monoclinic Ba2BiTaO6 (space group No. 12), (010) slab, 9.1 Å film by DFT-PBE → IP 4.50 eV
monoclinic K4AgAuBiSb (space group No. 8) by PET-OMat-S+D3(BJ) (machine-learned potential) → ΔH_mix relative to K4AgAuSb2 (C2/m) and K4AgAuBi2 (C2/m) 1.246 meV/atom
trigonal CdZn5Se6 (space group No. 156) by SevenNet-0 (machine-learned potential) → bulk modulus 54 GPa
trigonal CSi3 (space group No. 156), (11-20) slab, 6.8 Å film by DFT-r2SCAN → D(E) averaged from about 0.2 eV below to about 0.2 eV above E_F 0.219 states/eV per atom
triclinic ordered Na0.5Li0.5CuO2 (space group No. 2), V_Cu⁰ (site 1 of 2), 24-atom cell by DFT-PBE (remark: doubtful) → calculated occupied-unoccupied gap 0.000 eV
cubic Ta (space group No. 229), H_i⁰, 32-atom cell, from the pure elements by DFT-PBEsol → formation enthalpy -0.48 eV
monoclinic AgGaSSe (space group No. 9), (010) slab, 8.2 Å film by r2SCAN+rVV10 → calculated lowest direct band-gap energy E_dir 1.913 eV [experimental value: AgGaSSe (alloy, I-42d): band gap = 2.33 eV (nanostructure, UV-vis absorption edge extrapolation)]
orthorhombic LiBiSeTe (space group No. 31), (100) slab, 4.4 Å film by DFT-PBEsol → surface energy per unit area 0.19 J/m2
monoclinic YLuTa2O8 (space group No. 3) by SevenNet-l3i5 (machine-learned potential) → shear sound speed (polycrystalline) 2.382 km s⁻¹, elastic-constant Debye temperature T_D 338.0 K
MgCNi3 (space group Pm-3m), B substituting for C, 1 in 8 by DFT-PBE (remark: doubtful: it includes the strain energy of another functional's geometry) → substitutional energy -0.57 eV
hexagonal ordered Ta0.5Nb0.5WSe4 (space group No. 187), V_Se⁰ (site 4 of 4), 36-atom cell by PBE+D3(BJ) → average outward movement of the atoms coordinating the defect site 0.058 Å, largest host-atom relaxation distance 0.058 Å
TaW, (100)-oriented film, about 11 Å thick by DFT-PBEsol → lattice parameter a 3.198 Å, unit-cell parameter b 6.462 Å, mean nearest-neighbour (NN) spacing 2.689 Å, height difference Δz between the highest and lowest atoms 9.513 Å
Ti3GeS4Se4, sheet by DFT (LDA) (remark: doubtful) → work function 5.76 eV
orthorhombic Li2HOI (space group No. 62), (001) slab, 13.2 Å film by DFT-PBE → surface energy per unit area 0.19 J/m2
rock-salt PbSe (space group No. 225), As_Se, 1 in 16 by DFT-PBEsol → lattice parameter a 6.088 Å, mean dopant–neighbour distance over the 6 closest atoms 2.982 Å, lattice volume change on a per-atom basis -0.785 %
tetragonal ordered Cd0.5Zn0.5S (space group No. 115), Al_Cd, 1 in 8 by DFT-r2SCAN → substitutional energy 0.35 eV
orthorhombic ordered Hf0.5Ti0.5GeSi (space group No. 22) by PET-OMat-S (machine-learned potential) → G_H 84.34 GPa, aggregate Young's modulus Y (VRH) 205.5 GPa, Poisson's ratio (Voigt–Reuss–Hill average) 0.218, polycrystalline longitudinal elastic wave velocity v_l 5.662 km s⁻¹, shear sound speed (polycrystalline) 3.398 km s⁻¹, elastic-constant Debye temperature T_D 442.2 K
hexagonal Mo3TlTe3 (space group No. 176), (0001) slab, 9.2 Å film by DFT (LDA) → IP 4.79 eV
CoNiCu (space group Imm2) by PET-OMat-S (machine-learned potential) → E_f 0.09 eV per atom
tetragonal Fe3MnPtNi (space group No. 99), (110) slab, 7.2 Å film by DFT-r2SCAN (remark: doubtful: it includes the strain energy of another functional's geometry) → surface energy per unit area 2.04 J/m2
tetragonal Si5C3Ge2 (space group No. 119), In_Si (site 3 of 3), 20% In by DFT-r2SCAN → D(E) averaged from about 0.4 eV below to about 0.4 eV above E_F 0.116 states/eV per atom
4H-SnS2 (space group P63mc) by r2SCAN+D3(BJ) → lattice parameter a 3.659 Å, lattice constant c 11.90 Å, D_calc 4.403 g/cm^3, mean nearest-neighbour (NN) spacing 2.569 Å, average spacing between neighboring layers 5.948 Å [experimental value: a = 3.65, c = 11.8 Å (berndtite-4H); SnS2 (hexagonal, P-3m1): density = 4.5 g/cm³]
tetragonal BaSr2Sc2S6 (space group No. 107) by PET-MAD-S 1.6 (machine-learned potential) (remark: doubtful: the cell and its end members may not have kept one structure) → ΔH_mix relative to Ba3Sc2S6 (Fmmm) and Sr3Sc2S6 (Fmmm) -5.114 meV/atom
rock-salt ScS, (110) slab, 3.6 Å film by MACE-MPA-0 (machine-learned potential) → surface energy per unit area 0.88 J/m2